First-principles data

According to vdW-DF2, a BiCuBaAs(100) slab (space group P4/nmm, #129) (d_slab = 10.9 Å) has a work function of 4.09 eV.
According to DFT (LDA), a neutral Pd monovacancy in Pd₆Ca₈Sr (space group R-3, #148) (supercell of 30 atoms) has a density of states within about 0.4 eV of the Fermi level of 0.493 states/eV per atom.
According to DFT-r2SCAN, GaNiCoTi (space group F-43m, #216) (remark: doubtful: it includes the strain energy of another functional's geometry) has an energy of formation of -0.55 eV/atom.
According to vdW-DF3-opt2, La₂Mg₂Sb₂N (space group I4/mmm, #139) has a theoretical band gap of 0.00 eV.
According to DFT-PBEsol, substitutional Ba on the La site (site 4 of 4) in AgAu₃La₄ (space group Pm, #6) (1 out of 16) has a density of states within about 0.4 eV of the Fermi level of 0.872 states/eV per atom.
At the DFT-HSE06 level, Pb₈S₆SeTe (space group P2/m, #10) shows a theoretical widest gap near the Fermi level of 0.759 eV and a theoretical gap between filled and empty levels of 0.759 eV.
At the DFT-HSE06 level, a neutral Cd monovacancy in cadmium indium selenide (space group I-42m, #121) (supercell of 28 atoms) (remark: doubtful: the cell, or its vacuum, may be too small for this result) shows a theoretical widest gap near the Fermi level of 0.868 eV and a theoretical gap between filled and empty levels of 0.868 eV. Measurements on undoped CdIn2Se4 (P-42m) find a band gap of 1.55 eV (photocurrent spectral response in a photoelectrochemical cell).
According to DFT-HSE06, substitutional H on the O site in rhombohedral perovskite lanthanum aluminum oxide (1 out of 24) has a theoretical widest gap near the Fermi level of 5.013 eV and a theoretical gap between filled and empty levels of 0.000 eV. Experimentally, undoped LaAlO3 (R-3c) has a band gap of 5.6 eV (single crystal, optical measurement).
At the DFT-PBEsol level, neutral Hf on the Mg site in Fe₄HfMg (space group F-43m, #216) (supercell of 24 atoms) shows a mean outward shift of the defect site's first shell of neighbours of 0.010 Å and a largest shift of a host atom of 0.049 Å.
At the MACE-MPA-0+D3(BJ) (machine-learned potential) level, GaIn₃TeS₃ (space group Pm, #6) (remark: doubtful: it relaxed to a cell whose proportions differ from the given one's by over 8%) shows a shear modulus (Hill average) of 14.52 GPa, a Young's modulus (Hill average) of 37.88 GPa and a Poisson's ratio (Hill average) of 0.305.
At the DFT-r2SCAN level, a neutral Cu vacancy in Ti2PtCu (space group P4/mmm) (32-atom cell, from the pure elements) shows a defect formation energy of 1.62 eV.
At the DFT-r2SCAN level, a B₄PAsSb₂(11-20) slab (space group R3m, #160) (d_slab = 3.5 Å) shows an electron affinity of 4.03 eV.
According to DFT-PBEsol, a Zn₄Ag(110) slab (space group I4/m, #87) (d_slab = 13.0 Å) has a density of states within about 0.2 eV of the Fermi level of 0.323 states/eV per atom.
At the DFT-PBEsol level, neutral Hf on the Nb site in Rh₆NbHf (space group P4/mmm, #123) (32-atom cell, μi = μi(pure element)) shows a defect formation energy of -0.69 eV.
According to r²SCAN+D3(BJ)+SOC, a Ti₂Zr₃N₅(010) slab (space group Immm, #71) (d_slab = 4.4 Å) has a work function of 2.67 eV.
At the DFT-HSE06 level, a Sc₂SbS(11-20) slab (space group R3m, #160) (d_slab = 9.3 Å) shows a theoretical band gap of 0.00 eV.
At the DFT-r2SCAN level, a neutral Hf monovacancy (15-fold site) in InHf₃N (space group Cmcm, #63) (30-atom cell, μi = μi(pure element)) shows a defect formation energy of 2.95 eV.
According to PBEsol+DMFT, neutral Hf on the Ti site in VTi₂Hf₂N₅ (space group R-3m, #166) (supercell of 40 atoms) has a largest lasting moment of a d shell in the paramagnet of 0.614 μB and a largest instantaneous moment of a d shell of 1.878 μB.
At the DFT-r2SCAN level, the (100) surface of AuAg2In (space group I4/mmm) (8.2 Å film) shows a work function of 4.43 eV.
At the HSEsol level, substitutional O on the Cl site in NbRb₂Cl₆ (space group Fm-3m, #225) (1 out of 24) (remark: doubtful: the cells may be in different spin or electronic states, so their differences needn't come from the stated change) shows a density of states within about 0.4 eV of the Fermi level of 0.376 states/eV per atom.
At the r²SCAN+D3(BJ) level, a Zn₂ZrMg(110) slab (space group Fm-3m, #225) (d_slab = 11.5 Å) shows a density of states within about 0.2 eV of the Fermi level of 0.486 states/eV per atom.
At the DFT-PBEsol level, a (100)-cut slab of In₂ZnPd₂ (thickness: approx. 10 Å, indexing: ordered cell, substitution: Tl for outermost In) shows a density of states within about 0.2 eV of the Fermi level of 0.427 states/eV per atom.
According to DFT-r2SCAN, substitutional Ga on the Pt site (site 2 of 3) in ZnPt₄Ca₂Si₃ (space group P-4m2, #115) (1 out of 16) has a density of states within about 0.4 eV of the Fermi level of 0.429 states/eV per atom.
According to TASK, an Al₄InPSb₄(100) slab (space group I-4, #82) (d_slab = 19.2 Å) has an ionization energy of 5.22 eV.
According to rev-vdW-DF2, a sheet of Bi2Sb2STe5 (space group Cm) (1 layer) has a hole mass (harmonic mean over directions) of 0.443 m_e.
At the mBJ level, NiC2N2SeS (space group Cm) shows a largest spin moment on one atom of 1.616 μB.
According to HSE12s, substitutional Be on the Ge site in hexagonal Mn₃Ge (space group P6₃/mmc, #194) (1 out of 6) has a density of states within about 0.4 eV of the Fermi level of 0.477 states/eV per atom, a spin polarisation near the Fermi level of -53.77 %, a net spin moment of the cell of 74.17 μB and a largest spin moment on one atom of 4.228 μB.
According to DFT-PBEsol, an Al₃CuAg₄(110) slab (space group P2/m, #10) (d_slab = 4.9 Å) (remark: doubtful: the cells may differ in a second way, such as a distortion that only some of them made, so their differences needn't come from the stated change) has a surface energy of 0.88 J/m2.
According to r²SCAN+rVV10, P substituting for As (site 4 of 6) in BaAs2 (space group Pc) (1 in 24) has a substitution energy of 0.05 eV.
At the r²SCAN+SOC level, Ti5NbRu6 (space group Immm) shows a theoretical band gap of 0.00 eV.
At the rVV10 level, an isolated sheet of PbCa₂I₆ (space group P-31m, #162) (N = 2 layers) shows a cleavage energy of 0.24 J/m2.
At the WC level, neutral As on the Sn site in SnPbK₂As₂ (space group P3m1, #156) (supercell of 24 atoms) (remark: doubtful) shows a net spin moment of the cell of 0.086 μB and a largest spin moment on one atom of 0.011 μB.